FeAu3 in No. 59, constrained to the TaAu3 lattice / AM05 / magnetization M 0.81 μB per atom [experiment: unstrained FeAu3 (alloy, Fm-3m): saturation moment per atom = 0.725 μB]
LiLuC2O6 in No. 148, +2.4% strain applied along the [0001] axis / PBEsol / lowest zone-center optical phonon frequency (negative if imaginary) 86.07 cm⁻¹ / mean electronic dielectric constant ε∞ 3.034 / orientationally averaged refractive index in the long-wavelength limit 1.742 / extraordinary minus ordinary refractive index -0.233
Sr4SnPbO8 in No. 12, constrained to the Sr4TiSnO8 lattice / LDA / calculated minimum direct band gap 2.794 eV
pyrite-type cobalt phosphosulfide / PBEsol / static dielectric constant 26.6
SnSi3 in No. 59 / SCAN0 / calculated minimum direct band gap 1.792 eV
Cu4Ta3NbO12 in No. 5 / MACE-MPA-0 (machine-learned potential) / bulk modulus K 57 GPa
LaSnO in No. 129 / GAM / enthalpy of formation -1.91 eV/atom
Ti5Al2 in No. 12, under an applied pressure of 3 GPa / optB88-vdW / electronic density of states near the Fermi level (within about 0.2 eV) 1.061 states/eV per atom
IrGa in Pnma / r2SCAN / enthalpy of formation -0.35 eV/atom [experiment: IrGa (Pm-3m): formation enthalpy = -86.6 kJ/mol, or -0.4488 eV/atom (298 K, direct synthesis calorimetry)]
cubic disodium sulfide / r2SCAN / calculated VBM–CBM gap 3.14 eV
YNiAs in P63/mmc / PET-OMat-S (machine-learned potential) / volume 18.3 Å³ per atom
Al6WO12 in No. 148, under an applied pressure of 4 GPa / DSH / calculated minimum direct band gap 5.948 eV
Ge2STe in No. 8, (001) in-plane biaxial strain of +1% / PET-MAD-S 1.6 (machine-learned potential) (remark: doubtful: it relaxed to a cell whose proportions differ from the given one's by over 8%) / lattice thermal conductivity (κxx + κyy + κzz)/3 at room temperature 1.522 W/(m·K) / average κL at room temperature (isotopically pure) 1.534 W/(m·K)
Mg2HgZn2Te5 in No. 119, under an applied pressure of 1.5 GPa / SCAN / volume 30.5 Å³ per atom
pyrite-type magnesium ditelluride / LDA / enthalpy of formation -0.59 eV/atom
CsSbSe2 in R3m / SCAN (remark: doubtful: it includes the strain energy of another functional's geometry) / enthalpy of formation -0.73 eV/atom